Calculated properties

Within DFT (PBE), L10 CuNi in No. 123 (remark: doubtful) is found to have a DOS near EF (about ±0.2 eV) of 1.213 states/eV per atom.
Within PET-OMAD-S (machine-learned potential), VNb5N6 in P-6m2 (-2% biaxial strain in the (11-20) plane) is found to have a volume per atom of 9.9 A^3/atom.
Within DFT (PBEsol), CdZnSeTe in P3m1 is found to have a harmonic average of the effective mass of holes over crystal directions of 0.161 m_0.
Within DFT (r2SCAN), trigonal ScGa3Al2N6 in No. 156 is found to have a relative permittivity εr (electronic contribution, averaged over directions) of 5.200.
hexagonal Fe2SSe in No. 187 (P = 4 GPa) was studied in r²SCAN+SOC, where its DOS near EF (about ±0.2 eV) equals 0.838 states/eV per atom and its Fermi velocity averaged over the Fermi surface equals 2.780 10⁵ m/s.
trigonal TiSi3C4 in No. 156 was studied in DFT (PBEsol), where its harmonic average of the effective mass of holes over crystal directions equals 0.722 m_0.
Sc2InGa3N6 in Pm was studied in DFT (PBEsol), where its cell parameter a equals 5.365 Å, its cell length b equals 3.113 Å, its unit cell dimension c equals 7.591 Å, its volumetric mass density equals 6.522 g cm⁻³, its average nearest-neighbor distance equals 2.136 Å and its conventional unit cell angle β equals 90.06 deg.
Within DFT (PBE), trigonal Gd2O2Se in No. 164 (uniaxial strain ∥ [0001]: -3.6%) is found to have a net spin moment of 2.80 μB/atom.
Hg4Zn2Se3Te3 in Pm (+1% biaxial strain in the (100) plane) was studied in PET-OMat-S (machine-learned potential), where its volume per atom equals 31.6 A^3/atom.
rhombohedral Ga2NSb in No. 160 was studied in DFT (PBEsol), where its volumetric mass density equals 6.399 g cm⁻³, its average nearest-neighbor distance equals 2.279 Å, its cell parameter a equals 3.150 Å, its unit cell dimension c equals 49.86 Å and its average nearest-neighbor distance at the 4-coordinate N site equals 1.946 Å.
Within PBE0@PBE, monoclinic HfSnSi2O8 in No. 3 (-1% equibiaxial strain in (010)) is found to have a calculated energy band gap of 5.88 eV.
Within DFT (PBE), cubic Ti3Sn in No. 221 (under uniaxial strain of +1.5% in the [001] direction, other dimensions fixed) is found to have a calculated energy band gap of 0.00 eV.
Within DFT (PBEsol), Sc6NiTe2 in P-62m is found to have a cell parameter a of 7.686 Å, a unit cell dimension c of 3.683 Å, a volumetric mass density of 5.143 g cm⁻³ and an average nearest-neighbor distance of 2.819 Å. Measurements on Sc6NiTe2 (P-62m) find a = 7.741 Å (polycrystal, 295 K, powder X-ray diffraction).
Within GFN1-xTB (tight binding), orthorhombic BAs in No. 42 is found to have a volume per atom of 17.6 A^3/atom. In experiments on BAs (F-43m), the volume is 13.63 Å³/atom (diffraction).
orthorhombic PbRuSe4 in No. 65 was studied in DFT (PBEsol), where its DOS near EF (about ±0.4 eV) equals 1.216 states/eV per atom and its maximum local spin moment equals 0.002 μB.
orthorhombic W3Ag in No. 65 (P = 3 GPa) was studied in DFT (PBEsol), where its volume per atom equals 15.7 A^3/atom.
trigonal Zn3S2Te in No. 156 was studied in Stillinger-Weber (force field), where its VRH shear modulus G equals 36.94 GPa, its Hill Young's modulus EH equals 99.25 GPa, its elastic modulus C11 equals 190.5 GPa, its elastic modulus C12 equals 94.97 GPa, its elastic modulus C13 equals 69.05 GPa and its elastic modulus C33 equals 131.2 GPa.
Within PET-OMAD-S (machine-learned potential), monoclinic Ti4B3C in No. 6 (under biaxial strain of +2.4% in the (001) plane, other dimensions fixed) is found to have an E_strained − E_unstrained of 18.04 meV/atom and a direction-averaged in-plane stress σip (positive for tension) of 11.47 GPa.
CuGaO2 in R3m was studied in SevenNet-l3i5 (machine-learned potential), where its E_form equals -1.05 eV per atom.
Within DFT (PBEsol), hexagonal CrNbVN3 in No. 174 is found to have a net spin moment of 0.22 μB/atom.
In3GaAs4 in P-43m was studied in revPBE+D3 (remark: doubtful), where its VRH shear modulus G equals 18.91 GPa, its Hill Young's modulus EH equals 50.81 GPa, its elastic modulus C11 equals 72.26 GPa, its elastic modulus C12 equals 45.01 GPa, its elastic modulus C44 equals 23.56 GPa and its isotropic Poisson ratio (VRH) equals 0.343.
Fe2SiO5 in Cmc21 was studied in PBE+U, where its maximum local spin moment equals 4.240 μB.
Within DFT (PBEsol), monoclinic IrP2 in No. 14 is found to have an average electron effective mass of 0.90 m_0.
Within DFT (LDA), rhombohedral LaBiO3 in No. 161 (uniaxial strain ∥ [0001]: +2%) is found to have a volume per atom of 16.6 A^3/atom.